Computed values

When SSeZn2 in P-4m2 (superlattice with 4/4 periodicity) is calculated with DD-PBE0, the calculated bandgap is 2.6 eV.

We ran hybrid DFT (HSE06) on AgInSSe in R-3m (superlattice with 2/2 periodicity) (remark: doubtful) and found that its calculated bandgap is 0.6 eV.

We ran HSEsol on NTiW2 in P4/nmm and found that its calculated bandgap is 0.0 eV.

We ran MVS on L12 FePt3 in Pm-3m (remark: not the ground state) and found that its calculated bandgap is 0.0 eV.

We ran DFT (r2SCAN) on sodium titanium disulfide in P-3m1 and found that its calculated bandgap is 0.0 eV.

We ran DFT (LDA) on IrMo2Pt5 in Amm2 and found that its calculated bandgap is 0.0 eV.

When purple plague (AuAl2) in Fm-3m is calculated with hybrid DFT (HSE06), the calculated bandgap is 0.0 eV. In the lab, it shows a band gap of 0 eV (a metal, no gap).

We ran hybrid DFT (HSE06) on damiaoite (In2Pt) and found that its calculated bandgap is 0.0 eV.

When Co2IrNi2 in P4/n (superlattice with 2/2 periodicity) is calculated with DFT (PBEsol), the calculated bandgap is 0.0 eV.

We ran DD-r²SCANH on aluminum niobate in Fd-3m and found that its calculated bandgap is 7.3 eV.

We ran N12-SX on Cs3Rb3Se5Te in P31m (superlattice with 1/1 periodicity) and found that its calculated bandgap is 1.8 eV.

We ran hybrid DFT (HSE06) on Ba2CoFeLa4 in R3m (superlattice with 1/1 periodicity) and found that its calculated bandgap is 0.0 eV.

When InScSeTe in Pm (superlattice with 2/2 periodicity) is calculated with hybrid DFT (HSE06), the calculated bandgap is 0.9 eV.

We ran SOGGA on BaSrMg2Co2Ga4 in P4/mmm (2 + 2 superlattice) and found that its calculated bandgap is 0.0 eV.

When LaIr2AsSi in I4mm is calculated with DFT (PBEsol), the calculated bandgap is 0.0 eV.

We ran hybrid DFT (HSE06) on InKS2 in C2 and found that its calculated bandgap is 3.4 eV.

When AlCo2Ta in Fm-3m is calculated with PBEsol+DMFT, the calculated bandgap is 0.0 eV.

When Ba2O6PbSn in P4/mmm (superlattice with 2/2 periodicity) is calculated with HISS (remark: doubtful), the calculated bandgap is 1.1 eV.

We ran mBEEF on Ag2CaSb2Sr3 in P-4m2 and found that its calculated bandgap is 0.2 eV.

We ran HSE06+D3 on SSeSn in P3m1 (superlattice with 3/3 periodicity) and found that its calculated bandgap is 1.4 eV. In the lab, SSeSn (alloy, P-3m1) shows a band gap of 1.59 eV (nanostructure, diffuse reflectance).

When a 2D form of As2STe2 (two monolayers in the same orientation, tellurium above arsenic) is calculated with v2-sregTM, the calculated bandgap is 0.9 eV.

When CdMgTe2 in P4/mmm (superlattice with 1/1 periodicity) is calculated with hybrid DFT (HSE06), the calculated bandgap is 0.0 eV.

When chalcopyrite zinc silicon arsenide is calculated with HLE17, the calculated bandgap is 1.3 eV. In the lab, it shows a band gap of 1.7 eV.

We ran hybrid DFT (HSE06) on AuRhSr4 in P4/mmm (superlattice with 1/1 periodicity) and found that its calculated bandgap is 0.0 eV.